Calculated properties

Crystal, Symmetry, System, experiment, Functional, Cell volume per atom [Å^3/atom]
fluorite-type Ga2Au, -, -, volume 18.57 Å³/atom (diffraction), PBEsol, 19
antifluorite Li2Se, "Fm-3m, No. 225", (001)-plane biaxial strain: +1.5%, unstrained Li2Se (Fm-3m): volume 18.05 Å³/atom (diffraction), SevenNet-0 (machine-learned potential), 19
B1 KBr, -, -, volume 35.94 Å³/atom (diffraction), PBE+D3, 37
CuZnP (copper zinc phosphide), "F-43m, No. 216", -, -, r2SCAN, 15